| Crystal | Space group | Case | Functional | Remark | Result | lab value |
|---|---|---|---|---|---|---|
| BaGeN2 | Cmce | elements: metals | PBEsol | - | minimum anti-site pair energy 6.78 eV | - |
| BaTb2O4 | P21/m | - | r2SCAN | - | ρ_calc 7.78 g/cm3; energy relative to competing phases 16 meV/atom | - |
| Ni5SiBi | I4/mmm | (001) surface | RPBE | - | E_ads(O) from RPBE 1.65 eV; adsorption energy of OH calculated with the RPBE functional 0.74 eV; RPBE adsorption energy of O relative to that of OH 0.91 eV | - |
| MgZn2O3 | P31m | - | HSE06 | - | calculated minimum direct band gap 3.26 eV; ρ_calc 4.72 g/cm3; energy relative to competing phases 26 meV/atom | MgZn2O3 (alloy, P63mc): band gap 3.99 eV (film, optical transmission) |
| MgPt8 | I4/mmm | - | r2SCAN | - | mean atomic volume 15.2 Å³ per atom | - |
| Mo6NiZn3N2 | P1 | - | r2SCAN | - | ρ_calc 9.27 g/cm3; cohesive energy (E_coh) 4.54 eV/atom; electronic DOS g(E_F) 0.514 per eV per atom | - |
| LiZn2BS4 | I-4 | - | HSE06 | - | magnetic moment per atom 0.00 μB per atom | - |
| CsRuIr2O6 | Cmcm | - | r2SCAN | - | ΔE_f -1.03 eV/atom | - |
| La3Y3IrGa2 | P-62m | - | PBEsol | - | ΔE_f -0.48 eV/atom | - |
| Ag2Hg4Cd2In2TeS9 | C2 | - | r2SCAN+rVV10 | - | ΔE_f -0.44 eV/atom | - |
| Ra7Ba25O32 | Pm-3m | - | LDA | - | mean atomic volume 20.5 Å³ per atom | - |
| HgCd2F6 | P3112 | - | a fit to the RPA's screening (on r2SCAN's bands) | - | inverse screening length μ 1.44 Å⁻¹ | - |
| GdBi10CrGe12Te36 | C2 | - | HSE06 | - | calculated energy gap 0.93 eV | - |
| CuC2N3 (copper(I) dicyanamide) | Cmcm | - | the study of doping limits (r2SCAN+rVV10, against HSE06's band edges) | - | n-type pinning energy below the CBM 0.62 eV; p-type doping limit above the VBM 0.48 eV | - |
| CrW5O18 | P21 | - | HSE06 | - | calculated minimum direct band gap 1.16 eV | - |
| Zn2W3O8 | P63mc | - | HSE06 | - | calculated energy gap 3.00 eV | - |
| tolbachite (copper(II) chloride) | - | - | HSE06+D3 | - | mean atomic volume 21.1 Å³ per atom | volume 21.92 Å³/atom (diffraction) |
| MgAlVO4 | P4122 | - | r2SCAN | - | mean atomic volume 10.0 Å³ per atom | - |
| Li2Zr4O3 | R-3m | - | r2SCAN | - | ΔE_f -1.91 eV/atom | - |
| Pt3Rh6Se16 | P-1 | - | r2SCAN+rVV10 | - | calculated energy gap 0.00 eV | - |
| FeNiIn | F-43m | - | r2SCAN | - | shear elastic modulus 34 GPa; Young's modulus 93 GPa | - |
| Y12Bi3PdSe8 | C2/m | - | r2SCAN+rVV10 | - | magnetic moment per atom 0.00 μB per atom | - |
| Na3NiHfV3O12 | Ia-3 | - | r2SCAN | the magnetic order is undecided | site magnetic moment (max.) 1.64 μ_B; magnetic polarization J 0.10 T; energy gain of the FM state over the most stable alternative spin configuration 0.0 meV per magnetic atom | - |
| LaPd7 | P63/mmc | interstitial C | r2SCAN | - | binding energy (BE) of one additional C atom -0.72 eV; excess volume of the cell with one added C atom over the pristine cell 7.8 Å^3; change in the cell's net magnetic moment due to a single carbon interstitial 0.00 μ_B | - |
| Ga(SO4)F | C2/c | - | r2SCAN+rVV10, averaged at 300 K | - | average hole effective mass 3.49 m0 | - |
| MgFe5O9 | P-1 | - | r2SCAN+U | - | shear elastic modulus 89 GPa; Young's modulus 231 GPa | - |
| LaOBr (lanthanum oxybromide) | P4/nmm | - | r2SCAN | - | shear elastic modulus 28 GPa; Young's modulus 68 GPa | - |
| Cs3KGe11Si12 | Pm-3n | - | r2SCAN+rVV10 | - | ΔE_f -0.04 eV/atom | - |
| tetragonal diplatinum silicide | - | (112) surface | r2SCAN+rVV10 | - | surface energy 1.84 J/m^2 | - |
| AlCrTa2O8 | Cmm2 | - | PBE0 | - | calculated energy gap 5.08 eV | - |
| MgAl2Si10O24 | P1 | - | evGW0 from r2SCAN | - | minimum direct band gap (evGW0) 8.57 eV | - |
| Cs4Ga2(NH2)(OH)2F7 | P1 | (02-1) surface | r2SCAN | - | surface energy 0.20 J/m^2 | - |